DFT results

With r2SCAN, we obtain for the (110) surface of CrTaO4 (space group I41md) (4.6 Å film) a VBM depth below vacuum of 6.55 eV. Calculations on the (001) surface plane of zabuyelite (lithium carbonate) (space group #15) (11.2 Å slab) with optB88-vdW yield a VBM depth below vacuum of 6.52 eV. With HSE06@PBE, we obtain for the (110) surface plane of orthorhombic tridymite (silicon dioxide) (space group #20) (4.4 Å slab) a VBM depth below vacuum of 9.75 eV. In experiments on SiO2 (amorphous), the ionisation energy is 9.4 eV. With PBEsol, we obtain for the (100) surface plane of AlN3Sc2 (space group #36) (16.0 Å slab) a VBM depth below vacuum of 2.75 eV. With LAK, we obtain for the (11-20) surface plane of wurtzite boron phosphide (space group #186) (11.2 Å slab) a VBM depth below vacuum of 5.70 eV. With PBE, we obtain for the (11-20) surface plane of PbSSnTe (space group #160) (6.6 Å slab) a VBM depth below vacuum of 4.44 eV. With HSE06@PBE, we obtain for the (11-20) surface plane of rhombohedral sodium niobium oxide (space group #161) (11.0 Å slab) a VBM depth below vacuum of 7.67 eV. Calculations on a nanosheet of GeI2Y2 (space group #166) (3L) with PBE+D3(BJ) yield a VBM depth below vacuum of 4.48 eV. With r2SCAN+D4, we obtain for the (11-20) surface plane of ordered InP0.5As0.5 (space group #160) (6.3 Å slab) a VBM depth below vacuum of 5.25 eV. With PBE, we obtain for the (11-20) surface of CdZnTe2 (space group R3m) (4.4 Å film) a VBM depth below vacuum of 5.29 eV. Calculations on the (010) surface of InGaS3 (space group Cm) (7.7 Å film) with PBE+D3 yield a VBM depth below vacuum of 6.31 eV. With r2SCAN, we obtain for a nanosheet of O2PbSn (space group #99) (layer count 1) (remark: doubtful) a VBM depth below vacuum of 5.98 eV. Calculations on the (11-20) surface of K4ZnAs2 (space group R-3m) (14.2 Å film) with PBE0@PBE yield a VBM depth below vacuum of 3.65 eV. Calculations on a nanosheet of β-indium monoselenide (3L) with revPBE+D3 yield a VBM depth below vacuum of 5.45 eV. With HSE06@PBE, we obtain for a (100) slab of barium hydride chloride (~9 Å thick, outermost Ba replaced by Sr) a VBM depth below vacuum of 6.34 eV. Calculations on a (100) slab of AgOPTh (≈8-Å-thick layer with the outermost Th substituted by Zr, indices in the ordered crystal's lattice basis) with r2SCAN+SOC yield a VBM depth below vacuum of 3.95 eV. Calculations on a (100) slab of C2N3Rb (~9 Å thick, outermost N replaced by As) with LDA yield a VBM depth below vacuum of 4.80 eV. With PBE+D3(BJ), we obtain for a nanosheet of ordered In0.5Ga0.5S0.5Se0.5 (space group #160) (layer count 1) (remark: doubtful) a VBM depth below vacuum of 5.91 eV. Calculations on the (10-10) surface of Al5GaN6 (space group P31m) (9.4 Å film) with LDA yield a VBM depth below vacuum of 6.02 eV. Calculations on a nanosheet of 1T-hafnium disulphide (space group #164) (3L) with PBE+D3(BJ) yield a VBM depth below vacuum of 6.32 eV. With SCAN, we obtain for a sheet of GeS a VBM depth below vacuum of 4.64 eV. Calculations on the (0001) surface plane of quartz-type germanium oxide (11.4 Å slab) with PBEsol yield a VBM depth below vacuum of 8.32 eV. Calculations on a nanosheet of 3R-molybdenum(IV) sulfide (space group #160) (4L) with r2SCAN (remark: doubtful) yield a VBM depth below vacuum of 5.23 eV. Experiment gives MoS2 (2H monolayer, P63/mmc) an ionisation energy of 6.02 eV (monolayer, UPS). Calculations on a nanosheet of ordered InBr0.25Cl0.75 with HSE06@PBE yield a VBM depth below vacuum of 5.46 eV.